Calculated properties

PBEsol run on CaMg3Se4 (Cm), at 2 GPa finished: computed electronic band gap = 1.81 eV
HISS run on YCoIrGe2 (I-4m2) finished: computed electronic band gap = 0.00 eV
r2SCAN+D3(BJ) run on Hf2SnSe6 (P-3m1), +0.5% biaxial strain in the (0001) plane finished: computed electronic band gap = 0.76 eV
HSE06 run on RbSrCaO6I (R3), at 5 GPa finished: computed electronic band gap = 5.03 eV
AK13 run on Ga2AlBP4 (R3m) finished: computed electronic band gap = 1.27 eV
HISS+SOC run on W2Ta2S7Se (P3m1) finished: computed electronic band gap = 0.00 eV
HSE06 run on In2TlAl2Sb5 (Imm2), at 3 GPa finished: computed electronic band gap = 0.82 eV
WC run on ReRh2 (Cmcm), -1% biaxial strain in the (010) plane finished: computed electronic band gap = 0.00 eV
rSCAN run on dihafnium sulfide (Hf2S) (P63/mmc), +1.2% biaxial strain in the (10-10) plane finished: computed electronic band gap = 0.00 eV
r²SCAN run on AgZn2Al (Pmmn), on the lattice of CuZn2Al finished: computed electronic band gap = 0.00 eV
LDA run on K3Cu3Sb2 (R-3m) finished: computed electronic band gap = 1.07 eV
LDA run on NaPVO4 (I-4) finished: computed electronic band gap = 0.00 eV
HSE06 run on ordered Y2Hf0.5Zr0.5Zn3 (C2/m) finished: computed electronic band gap = 0.00 eV
HSEsol run on HfZr5In3N3 (Cm) finished: computed electronic band gap = 0.00 eV
HSE06 run on Ca2AuGa3 (Cm), -0.8% uniaxial strain along [001] finished: computed electronic band gap = 0.00 eV
r2SCAN50 run on bismuth sulfobromide (BiSBr) (P63mc), on the lattice of BiSeBr finished: computed electronic band gap = 4.39 eV [lab value: unstrained BiSBr (Pnma): band gap 1.95 eV (experimental value quoted from Springer Materials)]
HSE06 run on Ba2SrNAs (P4/mmm) finished: computed electronic band gap = 0.39 eV
PBEsol run on Zr2Si3C5 (Imm2) finished: computed electronic band gap = 0.00 eV
vdW-DF-cx run on Ca2ZnNi2 (Immm) finished: computed electronic band gap = 0.00 eV
HSE06 run on ZrAgAl (P-6m2) finished: computed electronic band gap = 0.00 eV
HSE06 run on rock-salt TaC (Fm-3m), +0.8% biaxial strain in the (110) plane finished: computed electronic band gap = 0.00 eV
BLYP run on Ta2Mo2CN (Pm) finished: computed electronic band gap = 0.00 eV
LDA run on ordered Cd0.75Zn0.25Se (P-43m), at 10 GPa finished: computed electronic band gap = 0.73 eV
PBEsol run on ordered MgTe0.25Se0.75 (Pm-3m), -1% biaxial strain in the (111) plane finished: computed electronic band gap = 1.16 eV
HSE06 run on SrPbO3 (R-3), on the lattice of BaPbO3 finished: computed electronic band gap = 2.49 eV [lab value: unstrained SrPbO3 (Pnma): band gap 1.76 eV (optical)]
HSE06 run on MnRh2Ga (Fm-3m), +0.75% uniaxial strain along [001] finished: computed electronic band gap = 0.00 eV
HISS run on L10 NiPd (remark: doubtful: it relaxed to a cell whose proportions differ from the given one's by over 8%) finished: computed electronic band gap = 0.00 eV
HSE12s run on VTi2SiC4 (P3m1), -1.5% uniaxial strain along [11-20], other dimensions held finished: computed electronic band gap = 0.00 eV
r2SCAN+rVV10 run on PbSe2 (Pa-3) finished: computed electronic band gap = 0.54 eV
MS2 run on Cu2InGaS4 (I-4), -1.5% uniaxial strain along [110] finished: computed electronic band gap = 0.68 eV
HSE06 run on TaWNb4 (Cmmm) finished: computed electronic band gap = 0.00 eV
HSE12 run on PtPd (P-6m2) finished: computed electronic band gap = 0.00 eV